Compound  Space group  System  Method  Remark  Result  experimental value
rutile germanium oxide  P42/mnm  -  HSE12s  -  lowest optical phonon frequency at Γ (imaginary shown as negative) 181.1 1/cm  -
SnHf2S4Se2  P-3m1  shear strain of +3.6% between the [0001] and [1-100] directions  DD-r2SCANH  -  calculated direct gap E_g,dir 2.005 eV  -
Al3RuY3Si2  P-62m  -  r2SCAN  doubtful  electrical resistivity at 300 K 55.9 uOhm cm  -
sulfuric anhydride  P21/c  (001) in-plane biaxial strain of +0.75%  SevenNet-l3i5+D3(BJ) (machine-learned potential)  -  lowest optical phonon frequency at Γ (imaginary shown as negative) 33.91 1/cm  -
CaCu2In  P4/mmm  -  PET-OMAD-S (machine-learned potential)  -  G_VRH 23.83 GPa; E_VRH 63.14 GPa; c11 101.6 GPa; c12 36.97 GPa; c13 49.15 GPa; c33 70.77 GPa  -
Ca3Se2Te  P-3m1  -  HSE06  -  calculated band gap 2.37 eV  -
RhPt5Zr4Y2  I4/mmm  -  PBEsol  -  D(E) averaged from about 0.4 eV below to about 0.4 eV above E_F 0.819 states/eV per atom; G_VRH 38.27 GPa; E_VRH 105.2 GPa; largest normal-mode wavenumber at the simulation cell's Brillouin-zone center 203.0 1/cm; Hill-averaged Poisson ratio 0.375; polycrystalline longitudinal elastic wave velocity v_l 4.021 km/s  -
Au2In2Sb  P-3m1  -3% uniaxial strain along [11-20]  PBEsol  -  lowest optical phonon frequency at Γ (imaginary shown as negative) 50.40 1/cm  -
WZnF6  P312  -  LDA  doubtful: a missing or small moment may come from starting with too little spin, or none  lowest optical phonon frequency at Γ (imaginary shown as negative) 106.8 1/cm  -
YSc4InN6  Pmmm  -  PBEsol  without LO-TO splitting  highest Γ-point phonon frequency 632 1/cm  -
GeSn9  R3m  -  SCAN  -  D(E) averaged from about 0.2 eV below to about 0.2 eV above E_F 0.080 states/eV per atom  -
Al3Ag2Sr  P6/mmm  using the SrPd2Al3 cell parameters  r2SCAN  -  lowest optical phonon frequency at Γ (imaginary shown as negative) 112.5 1/cm  -
RbYSTe  R3m  on the lattice of CsYSTe  HSE06  -  calculated band gap 2.08 eV  -
YSeCl  F-43m  -  vdW-DF-C09  -  Hill-averaged Poisson ratio 0.372  -
Rh3TiY2  P4/mmm  using the Sc2TiRh3 cell parameters  LDA  -  D(E) averaged from about 0.2 eV below to about 0.2 eV above E_F 0.670 states/eV per atom  -
Pb3Sr2GeSb3As  Cm  -  LAK  doubtful: it includes the strain energy of another functional's geometry  formation energy per atom -0.47 eV per atom  -
Al2SSe2  Imm2  -  SCAN+rVV10  -  cell volume per atom 23.8 Å^3/atom  -
ordered GaP0.25As0.25Sb0.5  R3m  under an applied pressure of 4.5 GPa  r2SCAN  -  D(E) averaged from about 0.2 eV below to about 0.2 eV above E_F 0.016 states/eV per atom  -
AlZrSe  P4/nmm  -  PET-OMat-S (machine-learned potential)  -  cell volume per atom 20.0 Å^3/atom  -
GaPS2Se2  P1  -  HSE06  -  calculated band gap 2.85 eV  -
CsBiSTe  R3m  -  SevenNet-l3i5 (machine-learned potential)  -  lowest optical phonon frequency at Γ (imaginary shown as negative) 32.36 1/cm  -
ScYN2  Pmmn  (001) in-plane biaxial strain of +1.5%  PBEsol on HSE06 bands + spin-orbit coupling  -  electron mobility (directional average, 300 K) 367.5 cm² V⁻¹ s⁻¹; average electron mobility μ_e parallel to the strain plane at 300 K 365.8 cm² V⁻¹ s⁻¹; electron drift mobility at 300 K, perpendicular to the strain plane 370.8 cm² V⁻¹ s⁻¹; Tr(μ_h)/3 at T = 300 K 192.7 cm² V⁻¹ s⁻¹; μ_p (∥ strained plane, avg., 300 K) 144.3 cm² V⁻¹ s⁻¹; hole mobility μ_⊥ at 300 K (perpendicular to the strain plane) 289.4 cm² V⁻¹ s⁻¹  -
calcium zinc oxysulfide  P63mc  +0.75% [11-20] uniaxial strain  LDA  -  calculated band gap 3.01 eV  unstrained CaZnOS (P63mc): band gap 4.27 eV (powder, diffuse reflectance)
IrTi2N  R-3m  -  PBEsol  -  ρλ perpendicular to the c-axis 6.296 10⁻¹⁶ Ω m²; ρλ figure of merit for c-axis transport 17.44 10⁻¹⁶ Ω m²; Hill-averaged Poisson ratio 0.301; polycrystalline longitudinal elastic wave velocity v_l 6.327 km/s; transverse sound velocity v_t of the polycrystalline aggregate 3.376 km/s; Debye temperature derived from elastic moduli 489.2 K  -
BaAgZn2Ga  Imm2  -  HSE06  -  formation energy per atom -0.25 eV per atom  -
ordered CdSe0.8Te0.2  R3m  -  LDA  -  cell volume per atom 28.4 Å^3/atom  -
rock-salt tin monotelluride  -  -  PBEsol  doubtful; without LO-TO splitting  highest Γ-point phonon frequency 23 1/cm  zone-centre TO phonon 3.2 meV, or 25.8 cm⁻¹ (rock salt, 4 K)
Mg2Ga  P-62m  -  HSE06  -  calculated band gap 0.00 eV  -
ordered In0.5Ga0.5N  P3m1  -  r2SCAN  -  cell parameter a 3.365 Å; lattice constant c 5.510 Å; D_calc 6.532 g/cm^3; mean nearest-neighbour (NN) spacing 1.998 Å; shortest center-to-vertex distance in the In coordination polyhedron 2.107 Å; longest In bond length in the first coordination shell 2.178 Å  -
NbSr2O4  I4/mmm  -  MACE-MPA-0 (machine-learned potential)  -  lowest optical phonon frequency at Γ (imaginary shown as negative) 62.21 1/cm  -
ordered CdSe0.25Te0.75  P3m1  -  evGW@r2SCAN  -  calculated direct gap E_g,dir 1.387 eV  -
Cr2TiCN2  P3m1  -  r2SCAN+rVV10  -  cell volume per atom 8.6 Å^3/atom  -